monoclinic ordered Hf0.5Zr0.25Ti0.25Se2 (space group C2/m) by r²SCAN+rVV10 -> volume 25.3 Å³ per atom
Ta3Ni (space group Pm-3n) by PBEsol -> volume 16.0 Å³ per atom
cubic Co7Mn (space group Fm-3m) by WC -> density of states within about 0.2 eV of the Fermi level 1.463 states/eV per atom, spin polarisation near the Fermi level -17.93 %, largest spin moment on one atom 1.913 μB
hexagonal CuNiP2Sr2 (space group P-6m2) by HSE06 -> elastic constant C33 120.7 GPa, elastic constant C44 41.29 GPa, Poisson's ratio (Hill average) 0.262, longitudinal speed of sound in a polycrystal 5.199 km/s, transverse speed of sound in a polycrystal 2.953 km/s, elastic Debye temperature 358.0 K
orthorhombic GeNi4Si3Zr3 (space group Imm2), -3% biaxial strain in the (001) plane by PBEsol -> density of states within about 0.4 eV of the Fermi level 0.398 states/eV per atom, energy relative to the unstrained cell 31.35 meV/atom, mean in-plane stress, positive in tension -12.20 GPa
tetragonal Ca2CrIO3 (space group P4/nmm) by r²SCAN+rVV10 -> net moment 0.43 μB per atom
tetragonal Np (space group P4/nmm), +3.6% biaxial strain in the (001) plane, other dimensions held by SevenNet-l3i5 (machine-learned potential) (remark: without LO-TO splitting) -> top optical phonon 112 cm⁻¹
trigonal GeO6TaY (space group P312) by SevenNet-l3i5 (machine-learned potential) -> energy relative to the P-31c order 1.734 meV/atom
orthorhombic Nb2ReS8W (space group Amm2) by rev-vdW-DF2 -> density of states within about 0.4 eV of the Fermi level 0.356 states/eV per atom
orthorhombic EuGa2Mg5 (space group Immm) by PBEsol -> density 3.776 g/cm³, mean distance to the nearest neighbour 2.776 Å, lattice constant a 4.332 Å, lattice constant b 8.210 Å, lattice constant c 10.21 Å, mean distance from the Eu site to its 4 nearest neighbours 3.195 Å
rhombohedral BrCsF2 (space group R-3m), on the lattice of CsClF2 by SCAN -> mean electron mass 1.35 electron masses
wurtzite MgTe (space group P63mc) by r²SCAN -> volume 33.7 Å³ per atom [observed: volume 33.00 Å³/atom (diffraction)]
tetragonal InTe (space group I4/mcm), -2.4% biaxial strain in the (100) plane, other dimensions held by r²SCAN -> mean distance to the nearest neighbour 2.991 Å, shortest distance from Te to its first shell of neighbours 2.815 Å, longest distance from Te to its first shell of neighbours 2.815 Å
orthorhombic ordered Ba0.5Sr0.5RuO3 (space group Imm2), +1.5% uniaxial strain along [001], other dimensions held by r²SCAN -> net moment 0.40 μB per atom
MoPF6 (space group R-3) by mBJ -> mean electron mass 0.91 electron masses
tetragonal CdHgOTe (space group P-4), +0.75% biaxial strain in the (001) plane by MACE-MPA-0+D3(BJ) (machine-learned potential) -> volume 24.3 Å³ per atom
orthorhombic Bi2CoHf4Zr2 (space group Amm2) by PBEsol -> density of states within about 0.2 eV of the Fermi level 0.694 states/eV per atom, shear modulus (Hill average) 68.48 GPa, Young's modulus (Hill average) 173.0 GPa, Poisson's ratio (Hill average) 0.264, longitudinal speed of sound in a polycrystal 4.200 km/s, transverse speed of sound in a polycrystal 2.380 km/s
tetragonal ordered Rb0.5K0.5HI2 (space group I422), I422 order with 33% unlike pairs by MACE-MPA-0 (machine-learned potential) -> volume 37.9 Å³ per atom
monoclinic BiPdPt2Te (space group P21/m) by rMS-RPBEl -> volume 21.1 Å³ per atom
tetragonal K2O4U (space group I4/mmm), +2% biaxial strain in the (100) plane by r²SCAN+rVV10+SOC -> theoretical smallest direct gap 1.922 eV
tetragonal Al2CrIn (space group I4/mmm) by PET-OMat-S (machine-learned potential) -> volume 16.1 Å³ per atom
Ba5As2OTe (space group P4/mmm), on the lattice of Ba5Sb2OTe by MACE-MPA-0 (machine-learned potential) -> elastic constant C44 14.04 GPa, Poisson's ratio (Hill average) 0.237, longitudinal speed of sound in a polycrystal 3.194 km/s, transverse speed of sound in a polycrystal 1.876 km/s, elastic Debye temperature 182.0 K
tetragonal AgCoTi4 (space group P4/mmm) by mBEEF -> density of states within about 0.2 eV of the Fermi level 0.587 states/eV per atom, spin polarisation near the Fermi level 5.65 %, largest spin moment on one atom 1.191 μB
Nb10Si6C (space group P-31m) by PBEsol -> density of states within about 0.4 eV of the Fermi level 0.473 states/eV per atom
rhombohedral F8InNa5 (space group R-3m) by PBEsol -> elastic constant C33 65.50 GPa, elastic constant C44 12.86 GPa, Poisson's ratio (Hill average) 0.353, longitudinal speed of sound in a polycrystal 4.190 km/s, transverse speed of sound in a polycrystal 1.998 km/s, elastic Debye temperature 271.3 K
tetragonal CoFe4NiPd2 (space group P4/mmm) by EAM (force field) -> bulk modulus 153 GPa
rhombohedral CsF6Pt (space group R-3m), -1% uniaxial strain along [1-100] by r²SCAN (remark: doubtful) -> energy relative to the unstrained cell 0.288 meV/atom
monoclinic Al2GeIn2MgSe8 (space group Cm), on the lattice of MgGeAl2In2S8 by r²SCAN -> density of states within about 0.4 eV of the Fermi level 0.105 states/eV per atom
rhombohedral ordered Ga0.6Al0.4P0.8As0.2 (space group R3m), +1.5% biaxial strain in the (0001) plane, other dimensions held by r²SCAN -> hole mass (harmonic mean over directions) 0.256 m_e
cubic CoW (space group Pm-3m) by PBEsol (remark: not the ground state) -> largest spin moment on one atom 1.244 μB
Sc5Ag4Al (space group P4/mmm) by LDA -> volume 18.6 Å³ per atom
monoclinic ordered In0.5Al1.5S0.5Te2.5 (space group Cm), at 4.5 GPa by r²SCAN (remark: doubtful) -> mean electron mass 0.25 electron masses